Calculated properties

| crystal | space group | case | measured | functional | result |
|---|---|---|---|---|---|
| platinum | - | film with its surfaces parallel to the (111) planes, about 9 Å thick | - | r²SCAN | DOS near E$_F$ (about ±0.2 eV) 1.760 states/eV per atom |
| Ta4VMo | P4/mmm | - | - | HSE | DOS near E$_F$ (about ±0.2 eV) 0.950 states/eV per atom |
| Sc4PdGa3 | P4/mmm | (110) surface, 11.7 Å film | - | r2SCAN+SOC | DOS near E$_F$ (about ±0.2 eV) 0.622 states/eV per atom |
| CrMnV$_2$ | Fm$\bar{3}$m, cubic | - | - | HISS | DOS near E$_F$ (about ±0.2 eV) 0.623 states/eV per atom; average v$_F$ 4.851 10⁵ m/s |
| Au$_6$Ba$_2$Sr | P6/mmm, hexagonal | (10$\bar{1}$0) surface, 14.3 Å film | - | HISS | DOS near E$_F$ (about ±0.2 eV) 0.218 states/eV per atom |
| CeIrGe3 | I4mm | - | ordered moment = 0.62 μB (for Ce, 1.5 K, powder neutron diffraction) | PBEsol+SOC | DOS near E$_F$ (about ±0.2 eV) 1.685 states/eV per atom; maximum local spin moment 0.391 μ_B; magnitude of the largest atomic orbital magnetic moment 0.488 μ_B |
| Y3AgZn2 | P4/mmm | - | - | rMS-RPBEl | DOS near E$_F$ (about ±0.2 eV) 0.832 states/eV per atom |
| ScZn$_2$Zr | - | film with its surfaces parallel to the (010) planes, about 14 Å thick ({110} on the underlying cubic axes) | - | optB88-vdW | DOS near E$_F$ (about ±0.2 eV) 0.920 states/eV per atom |